Calculated properties

DFT (LDA) predicts that Al3As7In2Sc2 [Cm] has a density of states within about 0.4 eV of the Fermi energy of 0.337 states/eV per atom.
DFT (PBEsol) gives BiCsInNa [R3m] a directionally averaged hole effective mass (harmonic mean) of 0.356 m0.
DFT (LDA) predicts that cinnabar-type HgSe has a median optical excitation energy of 3.160 eV.
HISS gives Cu4O3 [I41/amd] a maximum spin magnetic moment on a single atom of 0.755 μB. In the lab, it shows an ordered moment of 0.46 μB (single crystal, for Cu, single-crystal neutron diffraction).
DFT (r2SCAN) predicts that Al3Ir3Si [R-3m] has a density of states within about 0.2 eV of the Fermi energy of 0.419 states/eV per atom, a Hill shear modulus of 86.93 GPa, an E_Hill of 229.7 GPa, a C11 of 355.1 GPa, a C12 of 169.3 GPa and a C13 of 130.3 GPa.
DFT (r2SCAN) predicts that Au3Co2Cu5Fe2 [Cm] has a volume per atom of 13.2 Å3/atom.
DFT (LDA) gives BaPdBi2 [Cmcm] a density of states within about 0.2 eV of the Fermi energy of 0.341 states/eV per atom.
SevenNet-0 (machine-learned potential) predicts that B4Mg [Pnma] (+2.4% (100) biaxial strain) has a volume per atom of 9.1 Å3/atom. As measured, unstrained B4Mg (Pnma) has a volume of 9.04 Å³/atom (diffraction).